Calculated properties

CaY₄Hg₂Te₂ (Cmce); r2SCAN+rVV10; cell volume per atom 27.9 Å³/atom
CuSbS₂ (Pnma); HSE06+D3; cell volume per atom 19.7 Å³/atom [experiment: volume 20.69 Å³/atom (diffraction)]
Nb3Se4 (P63/m); r2SCAN+D4; cell volume per atom 21.8 Å³/atom [experiment: volume 21.48 Å³/atom (diffraction)]
ordered Mg₀.₅Cd₀.₅Te₀.₅Se₀.₅ (R3m); r2SCAN+rVV10; cell volume per atom 30.4 Å³/atom
PtAu₂Sn₄ (C2/m); r2SCAN+rVV10; cell volume per atom 22.7 Å³/atom
RaF2 (Fm-3m); r2SCAN meta-GGA; cell volume per atom 21.8 Å³/atom [experiment: volume 21.65 Å³/atom (diffraction)]
DyOF (R-3m); HSE06+D3; cell volume per atom 12.8 Å³/atom
ordered Mg₀.₅Cd₀.₅SnP₂ (I4̄); r2SCAN meta-GGA; cell volume per atom 25.2 Å³/atom
Sr5P8 (C2/m); r2SCAN meta-GGA; cell volume per atom 25.9 Å³/atom
Ta4Nb4Re (I4/mmm); r2SCAN meta-GGA; cell volume per atom 17.5 Å³/atom
In2Sb2C4N2H16S7 (C2/c); r2SCAN+rVV10; cell volume per atom 14.2 Å³/atom [experiment: volume 14.63 Å³/atom (296 K, diffraction)]
CaAg₃Ge (P4/nmm); r2SCAN+rVV10; cell volume per atom 20.5 Å³/atom